Calculated properties

Task: estimate the rev-vdW-DF2 result for SnWTe4 (P-6m2, hexagonal).
Answer: crystal density 8.005 g cm⁻³, mean nearest-neighbour (NN) spacing 2.918 Å, cell parameter a 3.612 Å, c-axis lattice parameter 14.93 Å and average W-site bond length (6 nearest neighbors) 2.750 Å

In experiments on WO2 (P21/c), the volume is 11.09 Å³/atom (diffraction).
Task: estimate the r²SCAN+rVV10+SOC result for WO2 (tungsten dioxide) (P63/mmc, hexagonal).
Answer: volume per atom 11.3 Å³/atom

Task: estimate the rev-vdW-DF2 result for NbWS3Se (P3m1, trigonal).
Answer: formation energy from the elements -0.98 eV per atom

Task: estimate the MACE-MPA-0 (machine-learned potential) result for Mn2AuIn (P4/mmm, tetragonal) (+2% biaxial strain parallel to (110)).
Answer: energy relative to the unstrained structure 6.579 meV atom⁻¹ and average in-plane stress (σ_xx + σ_yy)/2 (tensile > 0) 2.893 GPa

Measurements on Ga3P2Sb (alloy, F-43m) find a band gap of 1.7 eV (film, spectroscopic ellipsometry).
Q: What does HSE06@PBE give for Ga3P2Sb (I-4m2, tetragonal) (-1.5% biaxial strain parallel to (110))?
A: The calculated electronic band gap is 1.16 eV.

Q: What does SevenNet-l3i5+D3(BJ) (machine-learned potential) give for Li2HfN2 (P-3m1) (remark: without LO-TO splitting)?
A: The top zone-centre optical mode is 608 cm^-1.

Q: What does PBEsol give for Mo3CrN4 (P-3m1, trigonal) (-1.6% [1-100] uniaxial strain)?
A: The cell parameter a is 2.767 Å, the c-axis lattice parameter is 11.04 Å, the crystal density is 8.888 g cm⁻³, the mean nearest-neighbour (NN) spacing is 2.097 Å, the d_min(N–first shell) is 2.017 Å and the d_max from N to its first coordination shell is 2.153 Å.

Q: What does PBEsol give for GeSi5N8 (Pm, monoclinic) (+2% [010] uniaxial strain)?
A: The calculated electronic band gap is 3.64 eV.